GeLa<sub>2</sub>S (I4<sub>1</sub>/amd)
functional: DFT-r2SCAN
elastic shear modulus: 41 GPa
modulus of elasticity: 101 GPa

InS<sub>2</sub>Y (P6<sub>3</sub>/mmc), v<sub>S</sub><sup>0</sup>, S-rich
functional: r²SCAN+rVV10
ΔE<sub>f</sub>: 4.15 eV

Sr10O(PO4)6 (P-6)
functional: DFT-HSE06
theoretical VBM–CBM gap: 3.89 eV

AuCs<sub>2</sub>H<sub>2</sub> (P4/mnc), (100) facet
functional: r²SCAN+rVV10
remark: perhaps lowered by a distortion
surface formation energy: 0.21 J/m^2

C<sub>3</sub>GeMo<sub>2</sub>Ti<sub>2</sub> (P6<sub>3</sub>/mmc), (10-11) facet
functional: DFT-r2SCAN
surface formation energy: 1.91 J/m^2

L12 Pt<sub>3</sub>Zn (Pm-3m)
functional: DFT-r2SCAN
net spin moment: 0.00 μB/atom

Mg<sub>3</sub>Pt (P6<sub>3</sub>cm)
functional: DFT-r2SCAN
atomic volume: 18.8 Å³/atom
lab value: Mg3Pt (P63/mmc): volume 18.87 Å³/atom (diffraction)

CuNiZn<sub>2</sub> (P4/mmm), (111) facet
functional: DFT-r2SCAN
remark: on (111), next to Ni
E<sub>a</sub>(H<sub>2</sub>* dissociation, r2SCAN): 0.03 eV

corundum-type gallium sesquioxide
functional: an optimally tuned hybrid (PBE-based, with a spin-orbit correction)
theoretical band gap indirectness (E<sub>dir</sub> − E<sub>g</sub>) from the optimally tuned hybrid: 0.24 eV

O<sub>24</sub>S<sub>2</sub>Se<sub>4</sub>Sn<sub>3</sub> (P-1)
functional: r²SCAN+rVV10
atomic volume: 13.5 Å³/atom

Li6Mg5Sb4O16F4 (I-4)
functional: DFT-r2SCAN
net spin moment: 0.00 μB/atom

Er<sub>2</sub>Ga<sub>3</sub>Pt<sub>9</sub> (I4/mmm), (001) facet
functional: RPBE
remark: on (001), C next to Pt, O to Ga
DFT-RPBE CO<sub>2</sub> dissociation barrier starting from the gas-phase molecule: 2.26 eV
DFT-RPBE transition state energy for dissociative chemisorption of CO<sub>2</sub>: 2.26 eV

CoNi<sub>3</sub>Pd<sub>2</sub> (C2/m)
functional: DFT-r2SCAN
maximum magnetic moment on an individual atom: 2.18 μB
μ<sub>0M</sub>: 0.79 T
spin polarization ratio at the Fermi energy (absolute value): 67 %
energy gain of the FM state over the most stable alternative spin configuration: 27 meV per magnetic atom

Cu2AuZn3 (Immm)
functional: DFT-r2SCAN
bulk elastic modulus: 134 GPa

AcAl<sub>9</sub>Fe<sub>2</sub> (P6/mmm)
functional: DFT-r2SCAN
maximum magnetic moment on an individual atom: 0.85 μB
μ<sub>0M</sub>: 0.00 T
spin polarization ratio at the Fermi energy (absolute value): 0.00 %
energy gain of the FM state over the most stable alternative spin configuration: -13 meV per magnetic atom

GeMg<sub>18</sub>S<sub>13</sub>Se<sub>6</sub> (R-3)
functional: DD-RSH-CAM with spin-orbit coupling
theoretical minimum direct energy gap less the fundamental gap with the dielectric-dependent range-separated hybrid DD-RSH-CAM: 0.41 eV

RaCu2TiS4 (Ama2)
functional: r²SCAN+rVV10
volumetric mass density: 4.94 g/cm3
energy above the convex hull of competing phases: -40 meV atom⁻¹
cohesive energy: 4.76 eV atom⁻¹

MoOsB4 (P-6m2)
functional: DFT-r2SCAN
elastic shear modulus: 243 GPa
modulus of elasticity: 582 GPa

As<sub>24</sub>BeMg<sub>15</sub>P<sub>8</sub>Si<sub>16</sub> (P1), (12-2) facet
functional: DFT-r2SCAN
surface formation energy: 0.77 J/m^2

CaFe<sub>2</sub>O<sub>24</sub>P<sub>5</sub>SSb<sub>2</sub> (P1)
functional: r²SCAN+U
bulk elastic modulus: 64 GPa

N<sub>2</sub>O<sub>3</sub>Sc<sub>4</sub> (Cmcm), (001) facet
functional: DFT-r2SCAN
VBM depth below vacuum: 5.22 eV

Pt<sub>13</sub>Te<sub>15</sub> (R3m)
functional: r²SCAN+D4
volumetric mass density: 11.39 g/cm3
energy above the convex hull of competing phases: 44 meV atom⁻¹
electronic DOS g(E<sub>F</sub>): 0.42 per eV per atom

AsS<sub>2</sub>Ta (P-3m1)
functional: DFT-r2SCAN
theoretical VBM–CBM gap: 0.00 eV

Ag<sub>2</sub>S<sub>3</sub>Ti (P3), Cl<sub>S</sub>
functional: the study of a defect (r²SCAN+rVV10, against HSE06's band edges, with one trapped carrier's self-interaction removed)
E<sub>form</sub> (mid-gap Fermi level, growth conditions favoring the defect): 0.01 eV